{"compound": "Nd2Ti2O7", "space_group": "P21", "method": "HSE06 hybrid DFT", "remark": "4f levels left out", "calculated minimum direct energy gap [eV]": 4.55}
{"compound": "W2KrS4", "space_group": "P-6m2", "method": "HSE06 hybrid DFT", "calculated minimum direct energy gap [eV]": 2.32}
{"compound": "Mg3Ga4Se6S3", "space_group": "P-3m1, no. 164", "method": "HSE06 hybrid DFT", "calculated minimum direct energy gap [eV]": 1.46}
{"compound": "BaMn2As2", "space_group": "I4/mmm", "method": "HSE06 hybrid DFT", "calculated minimum direct energy gap [eV]": 1.30}
{"compound": "CaTe", "space_group": "P-6m2", "system": "no spin", "method": "r2SCAN+rVV10", "calculated minimum direct energy gap [eV]": 2.24}
{"compound": "BiNbO4", "space_group": "C2/c, no. 15", "method": "r2SCAN meta-GGA", "calculated minimum direct energy gap [eV]": 2.53, "experiment": "BiNbO4 (P-1): band gap 3.36 eV (powder, diffuse reflectance)"}
{"compound": "Li2SrMgSb2", "space_group": "P-3m1, no. 164", "method": "r2SCAN meta-GGA", "calculated minimum direct energy gap [eV]": 1.77}
{"compound": "InGeSbO6", "space_group": "P312", "method": "HSE06 hybrid DFT", "calculated minimum direct energy gap [eV]": 3.74, "density [g/cm3]": 6.62, "formation energy with respect to competing phases [meV atom⁻¹]": 10}
{"compound": "ordered Mg0.25Cd0.75Se", "space_group": "P-43m, no. 215", "method": "HSE06 hybrid DFT", "calculated minimum direct energy gap [eV]": 2.04}
{"compound": "CaAl2As2", "space_group": "R-3m, no. 166", "method": "HSE06 hybrid DFT", "calculated minimum direct energy gap [eV]": 1.66}
{"compound": "Sn3PI3", "space_group": "R3m, no. 160", "method": "HSE06 hybrid DFT", "calculated minimum direct energy gap [eV]": 1.22}
{"compound": "ordered Sr0.5Ca0.5S", "space_group": "R-3m, no. 166", "method": "HSE06 hybrid DFT", "calculated minimum direct energy gap [eV]": 4.11, "density [g/cm3]": 3.15, "formation energy with respect to competing phases [meV atom⁻¹]": 12}
{"compound": "CsPb(CO3)F", "space_group": "P-6m2, no. 187", "method": "HSE06 hybrid DFT", "calculated minimum direct energy gap [eV]": 5.03}
{"compound": "Li5Mg2N3", "space_group": "R3m", "method": "HSE06 hybrid DFT", "calculated minimum direct energy gap [eV]": 2.09}
{"compound": "LiHF2", "space_group": "R-3m, no. 166", "method": "HSE06 hybrid DFT", "calculated minimum direct energy gap [eV]": 10.44}
{"compound": "InS", "space_group": "R-3m, no. 166", "method": "r2SCAN+rVV10", "calculated minimum direct energy gap [eV]": 1.10, "experiment": "InS (β, orthorhombic): smallest direct gap 2.58 eV"}